Computed values

formula & symmetry & observed & functional & volume [Å^3/atom] \\
\hline
Ca3MnO4 & C2/m & - & r2SCAN+U & 13 \\
Magnéli phase V5O9 & P-1 & volume = 10.00 Å³/atom (diffraction) & r2SCAN+rVV10 & 10 \\
FeSn$_3$ & Cmce & - & r2SCAN & 23 \\
Ag$_8$Cu$_8$Zn$_7$HfSn$_8$Se$_{32}$ & P1 & - & r2SCAN+rVV10 & 25 \\
Zn$_{12}$W$_{11}$MoO$_{48}$ & C2 & - & r2SCANh & 11 \\
KAgTeS$_3$ & P2$_1$/c & - & r2SCAN+rVV10 & 26 \\
Mg18Zn18OSe17S18 & P3m1 & - & r2SCANh & 22 \\
ordered Sn$_{0.25}$Ge$_{0.75}$Te & R3m & - & r2SCAN+rVV10 & 29 \\